With PBEsol, we obtain for Sc4RuRh (space group I422) (at 4 GPa) an average volume per atom of 19 Å³ per atom. Calculations on cubic LaFeO3 (space group Pm-3m, cubic) with PET-OMat-S (machine-learned potential) yield an average volume per atom of 12 Å³ per atom. When LaFeO3 (Pnma) is measured, the volume is 12.11 Å³/atom (diffraction). Calculations on rhombohedral LaPd4Al3 (space group R-3m, rhombohedral) with PBEsol yield an average volume per atom of 17 Å³ per atom. With PBEsol, we obtain for Mg4CdS4Te (space group I4/m) an electron band mass of 0.33 m_e. With r2SCAN+D3(BJ), we obtain for triclinic C6H11NS5 (space group P1, triclinic) a mass density of 1.591 g/cm3, a nearest-neighbor distance averaged over all atoms of 1.220 Å, a lattice parameter a of 6.420 Å, a unit cell dimension b of 6.993 Å, a unit-cell parameter c of 7.498 Å and an average distance from the S site to its first coordination shell of 1.482 Å. With r2SCAN, we obtain for hexagonal CsCuSe (space group P6_3/mmc, hexagonal) a formation enthalpy of -0.8 eV atom⁻¹. With optB88-vdW, we obtain for monoclinic Ga3Al2N3P2 (space group Cm, monoclinic) a theoretical band-gap energy of 0.3 eV. With HSE06, we obtain for PdNiCu3 (space group C2/c) (on the lattice of PdAuCu3) a theoretical band-gap energy of 0.0 eV.